Computed values

| Formula | Symmetry | System | experiment | Functional | Remark | Result |
|---|---|---|---|---|---|---|
| Au₂PbSnS₅ | P3m1, no. 156 | - | - | rev-vdW-DF2 | - | crystal density 7.627 g/cc; average nearest-neighbor distance ⟨d_NN⟩ 2.612 angstrom; a 3.839 angstrom; lattice constant c 15.02 angstrom; mean distance between the gold site and the 6 closest atoms 2.613 angstrom |
| CsRbPb2Cl6 | P4/mmm | - | - | DFT-PBE | - | heat of formation -1.7 eV/atom |
| Pb2ZrHfO6 | P4mm | on the lattice of Pb2ZrTiO6 | - | DFT-HSE06 | - | computed lowest direct band-gap energy E_dir 3.803 eV |
| ReO3-type tungsten(VI) oxide | - | biaxial ε_∥ = -1%, (001) plane | - | DFT-PBEsol | doubtful | hole effective mass (harmonic mean over directions) 1.662 mₑ |
| Al4Sb3As | P-43m | - | - | PET-OMAD-S (machine-learned potential) | - | heat of formation -0.2 eV/atom |
| manganese monosilicide | P2₁3, no. 198 | in the unit cell of RhSi | unstrained MnSi (P213): highest zone-centre phonon 447 cm⁻¹ (single crystal, 288 K, Raman scattering) | MACE-MPA-0 (machine-learned potential) | without LO-TO splitting | highest optical phonon frequency at Γ 364 cm⁻¹ |
| iridium triantimonide | Im3̄, no. 204 | - | longitudinal speed of sound 4675 m/s (skutterudite, 298 K, ultrasonic), transverse speed of sound 2717 m/s, or 2.717 km/s (skutterudite, 298 K, ultrasonic), Debye temperature 303 K (skutterudite) | DFT-PBE | - | longitudinal wave speed c_L in a polycrystal 4.466 km/s; polycrystalline transverse sound velocity 2.593 km/s; Debye temperature (elastic) 289.7 K |
| Ba₂SrTi₃O₉ | P4mm, no. 99 | biaxial ε_∥ = -1.5%, (100) plane | - | DFT-PBEsol | - | volume per atom 12 Å^3/atom |
| Sn₃PbO₄ | - | sheet, uniaxial strain ε_yy = -1.6%, y in-plane and ⊥ shortest lattice vector | - | PET-MAD-S 1.6 (machine-learned potential) | - | softest optical mode frequency at q = 0 (negative if unstable) 60.20 cm⁻¹ |
| SbVTe₄ | - | sheet, uniaxial strain ε_yy = +1.5%, y in-plane and ⊥ shortest lattice vector | - | DFT-PBE | - | in-plane lateral strain -0.536 % |
| CaAgAs | P6₃/mmc, no. 194 | [112̄0] axis strained uniaxially by +1% | - | mBJ | - | computed energy gap 0.3 eV |
| La₂FeAlO₆ | P4/mmm, no. 123 | - | - | DFT-PBE | - | volume per atom 11 Å^3/atom |
| indium monotelluride | C2/m, no. 12 | biaxial ε_∥ = +1.5%, (001) plane | - | PBE+D3 | doubtful: it relaxed to a cell whose proportions differ from the given one's by over 8% | E_strain 2.164 meV/atom; mean in-plane stress σ_∥ (positive = tensile) 0.694 GPa |
| Al3GaP4 | P-43m | - | - | GW (G₀W₀@PBEsol) | - | computed lowest direct band-gap energy E_dir 2.202 eV |
| cubic STO | - | biaxial ε_∥ = -4.5%, (111) plane | unstrained SrTiO3 (Pm-3m): volume 11.85 Å³/atom (diffraction) | DFT-PBEsol | - | volume per atom 11 Å^3/atom |
| GeSi₂O₆ | C222, no. 21 | [001] axis strained uniaxially by -2% | - | rigid-ion Morse (force field) | - | volume per atom 15 Å^3/atom |
| Zr₂GeSiO₈ | I4̄, no. 82 | - | - | HSE06@PBE | - | computed lowest direct band-gap energy E_dir 6.202 eV |
| Ca₂MgMn₂O₇ | I4/mmm, no. 139 | - | - | PBE+U | - | a 3.736 angstrom; lattice constant c 19.23 angstrom |
| tetragonal Fe2As | P4/nmm | +1.5% biaxial strain in the (001) plane | - | PET-OMat-S (machine-learned potential) | - | E_strain 2.848 meV/atom; mean in-plane stress σ_∥ (positive = tensile) 2.223 GPa |
| ordered WGe₀.₅Si₁.₅ | Amm2, no. 38 | [100] axis strained uniaxially by +1% | - | DFT-PBEsol | - | computed energy gap 0.0 eV |
| LaLuAl₂O₆ | R32, no. 155 | - | - | LAK | - | computed lowest direct band-gap energy E_dir 5.593 eV |
| marcasite-type ruthenium diarsenide | Pnnm, no. 58 | - | - | DFT (LDA) | - | bulk modulus B_0 166 GPa |
| ordered Hf₀.₅Zr₀.₅S₂ | Pmmn, no. 59 | - | - | DFT-PBE | - | crystal density 5.338 g/cc; average nearest-neighbor distance ⟨d_NN⟩ 2.541 angstrom; a 4.393 angstrom; b-axis length 4.396 angstrom; lattice constant c 12.82 angstrom; mean distance between the sulfur site and the 2 closest atoms 2.541 angstrom |
| wurtzite AlN | P63mc | - | a = 3.112, c = 4.982 Å (wurtzite), density 3.23 g/cm³ (typical polycrystalline ceramic) | DFT-PBEsol | - | a 3.121 angstrom; lattice constant c 4.996 angstrom; crystal density 3.231 g/cc; average nearest-neighbor distance ⟨d_NN⟩ 1.896 angstrom |